First-principles data

HSE06 run on trigonal LaPdI [P3̄m1, #164] finished: mean atomic volume = 35.2 Å³/atom
r2SCAN run on orthorhombic Zr₄BN [Imma, #74] finished: mean atomic volume = 17.6 Å³/atom
r2SCANh run on orthorhombic NdAsTe [Pnma, #62] finished: mean atomic volume = 27.3 Å³/atom
HSEsol run on tetragonal Ga₁₆MoTe₇Se₃₂ [I4/m, #87] finished: mean atomic volume = 25.6 Å³/atom
r2SCAN run on Ca2BiMnO6 [Cmc21] finished: mean atomic volume = 14.5 Å³/atom
r2SCAN+rVV10 run on Na2CdTe2 [Ibam] finished: mean atomic volume = 30.7 Å³/atom
r2SCAN run on Ni5Cu3 [R-3m] finished: mean atomic volume = 10.8 Å³/atom
r2SCAN run on orthorhombic TiO(SO₄) [P2₁2₁2₁, #19] finished: mean atomic volume = 13.2 Å³/atom [observed: TiO(SO4) (Pnma): volume = 12.95 Å³/atom (298 K, diffraction)]